Simulation summary

GGA-PBE run on ordered Ge0.5Si0.5O2 (space group #14) finished: lattice parameter along the a axis = 5.170 Å, cell length b = 4.368 Å, c-axis length = 5.168 Å
PET-OMat-S+D3(BJ) (machine-learned potential) run on Al1 Ga1 In1 S1 Se2 (space group #8) finished: modulus of rigidity (Hill average) = 15.61 GPa, VRH Young's modulus = 39.34 GPa, ω_max(Γ) of the simulation cell = 412.1 cm-1, formation energy referenced to the Cm phases of In2GaSe2S and Al2GaSe2S = -19.48 meV atom⁻¹
PBE+D3(BJ) run on tetragonal tin monoxide finished: mean atomic volume = 17.3 Å³ per atom; vs measured: volume = 17.48 Å³/atom (diffraction)
revPBE run on Cl1 Cu2 N1(100) slab (space group #5), d_slab = 4.7 Å (remark: doubtful: it includes the strain energy of another functional's geometry) finished: surface energy σ = 0.17 J m⁻²
GGA-PBEsol run on rock-salt titanium carbide finished: theoretical energy band gap = 0.00 eV
r²SCAN run on Cu2 Ni1 (space group #225), Pt-for-Ni substitution (Pt_{Ni}), 1 out of 8 finished: substitution energy E_sub = -0.58 eV
rev-vdW-DF2 run on c-boron phosphide(110) slab, d_slab = 6.4 Å finished: ionization potential = 5.95 eV
PET-OMat-S (machine-learned potential) run on HfZr2CN2 (space group P3m1) finished: K0 = 232 GPa
GGA-PBEsol run on Mn2Sb (dimanganese antimonide) (space group #129), (100) face, d_slab = 9.7 Å (remark: not the ground state) finished: surface energy σ = 1.46 J m⁻²
optB88-vdW run on Ge1 In2 Te4 (space group #166) (remark: doubtful: it includes the strain energy of another functional's geometry) finished: enthalpy of formation = -0.21 eV per atom
GGA-PBE run on Br1 Cl3 H4 Sr4 (space group #107) (remark: doubtful) finished: harmonic average of the effective mass of holes over crystal directions = 7.569 m_0
PW91 run on HfI4 (space group P2/c) finished: theoretical energy band gap = 2.02 eV
r²SCAN run on B1 zinc oxide finished: mean atomic volume = 9.8 Å³ per atom; vs measured: ZnO (P63mc): volume = 11.90 Å³/atom (293 K, diffraction)
GGA-PBE run on C3 Nb1 Ta2 (space group #164), neutral Nb-on-Ta antisite (Nb_{Ta}), 24-atom cell, μi = μi(pure element) (remark: doubtful: it includes the strain energy of another functional's geometry) finished: formation energy E_f = 0.03 eV
MACE-MPA-0 (machine-learned potential) run on GaAl2N3 (space group P3m1), neutral N vacancy (site 3 of 6), 48-atom cell, from the pure elements finished: formation energy E_f = 4.74 eV
LDA run on S8 Sn3 Zr1 (space group #12) finished: theoretical HOMO-LUMO gap = 0.000 eV
r2SCAN+rVV10 run on Bi2V2O7Cl (space group P1), middle pair (remark: doubtful: it includes the strain energy of another functional's geometry) finished: defect–defect interaction energy (negative if attractive) = -0.030 eV
r²SCAN run on Pt2 Si3(0001) slab (space group #194), d_slab = 18.1 Å (remark: doubtful: it includes the strain energy of another functional's geometry) finished: surface energy σ = 1.25 J m⁻²
r²SCAN run on C1 N2 Ti2 Zr1 (space group #107) finished: mean atomic volume = 10.7 Å³ per atom
RPBE run on Zr6CN3 (space group R3), S substituting for N (site 3 of 3), 1 in 9 finished: electronic density of states near the Fermi level (within about 0.4 eV) = 0.527 states/eV per atom
EAM (force field) run on ordered TaW1.5Mo0.5(010) slab (space group #35), d_slab = 4.5 Å finished: surface energy σ = 2.28 J m⁻²
PW91 run on pyrite iron disulfide(001) slab (space group #205), d_slab = 10.7 Å (remark: doubtful) finished: electron affinity = 4.34 eV
HSE06@PBE run on magnesite (magnesium carbonate) (space group #167), neutral interstitial C (C_{i}), supercell size: 30 atoms (remark: doubtful) finished: theoretical maximum gap around the Fermi energy = 3.777 eV
r²SCAN run on B4 Th1 W1 (space group #65) finished: theoretical energy band gap = 0.00 eV
GGA-PBE run on Ge1 Nb2 Se1(100) slab (space group #44), d_slab = 5.2 Å finished: surface energy σ = 1.86 J m⁻²
SevenNet-0 (machine-learned potential) run on Ga1 Mg1 O4 Sc1 (space group #160) finished: C44 = 64.79 GPa, Poisson's ratio from the Hill-averaged bulk and shear moduli = 0.321, aggregate compressional wave velocity VP = 7.437 km/s, transverse wave speed cT in a polycrystalline solid = 3.817 km/s, Debye temperature from elastic constants = 562.4 K
GGA-PBE run on WMoCuAl5 (space group P4/mmm), Ge substituting for Al (next to 6 Al, 2 Cu, 2 Mo and 2 W), 10% Ge finished: electronic density of states near the Fermi level (within about 0.4 eV) = 0.244 states/eV per atom
GGA-PBEsol run on Co4 Rh1(010) slab (space group #71), d_slab = 5.2 Å finished: net magnetic moment μ = 1.57 μB per atom
PBE+D3(BJ) run on SnMoSSe3 (space group Cm) finished: avg. interlayer spacing = 5.956 Å
GGA-PBE run on As5 Ga2 In4 Sb1 (space group #156), Si-for-As substitution (Si_{As}) (site 1 of 5), dopant: Si, 20% finished: lattice parameter along the a axis = 4.314 Å, c-axis length = 21.10 Å, average nearest-neighbor distance at the 4-coordinate dopant site = 2.570 Å, volume change per atom = -0.947 %
LAK run on Cd2 Cs1 N4 Rb1 Y2 (space group #16) (remark: doubtful: it includes the strain energy of another functional's geometry) finished: formation energy referenced to the P222 phases of RbYCdN2 and CsYCdN2 = 6.154 meV atom⁻¹
PET-OMAD-S (machine-learned potential) run on Ti3Nb3Al2C4 (space group P3m1) finished: enthalpy of formation = -0.73 eV per atom